Computed values

Crystal; Space group; System; experiment; Theory; Remark; ΔE_f [eV per atom]
monoclinic Co2FeMn8Pt; No. 6; -; -; PBEsol; doubtful; -0.03
orthorhombic F6FeNa2Zn; No. 38; periodic 2/2 multilayer; -; PBEsol; -; -2.33
trigonal C2Cu2N2SSe; No. 156; periodic 1/1 multilayer; -; MACE-MPA-0 (machine-learned potential); -; 0.13
monoclinic Al2GaHf2W; No. 12; -; -; PBEsol; -; -0.36
NbGeO4; Cmmm; 1 + 1 superlattice; -; PBEsol; -; -2.20
tetragonal AgAu8InLa2; No. 115; periodic 2/2 multilayer; -; HSE06; -; -0.51
rhombohedral MoNbS4; No. 160; periodic 1/1 multilayer; -; HSE06+D3(BJ); -; -1.15
monoclinic B3MoV; No. 12; periodic 2/2 multilayer; -; MACE-MPA-0 (machine-learned potential); -; -0.60
GaInO2; R-3m; -; -; r²SCAN; -; -1.35
tetragonal PdTaV; No. 99; periodic 1/1 multilayer; -; AM05; doubtful: it includes the strain energy of another functional's geometry; -0.20
orthorhombic NSnTi3; No. 63; -; -; PBEsol; -; -1.12
hexagonal CrP; No. 194; -; CrP (Pnma): formation enthalpy = -124 kJ/mol, or -0.643 eV per atom (give or take 0.044, at 298 K, by chemical transport); r²SCAN-L; -; -0.44
orthorhombic Al4Mg4SiZn; No. 47; periodic 1/1 multilayer; -; LDA; doubtful: it includes the strain energy of another functional's geometry; 0.10
orthorhombic Hf4Ir3Rh3; No. 67; periodic 2/2 multilayer; -; TM; doubtful: it includes the strain energy of another functional's geometry; -0.72
Zr4Mn3Rh; P4/mmm; -; -; PBEsol; -; -0.27
tetragonal FeGaMn2; No. 123; -; -; HSE06; doubtful: it includes the strain energy of another functional's geometry; 0.28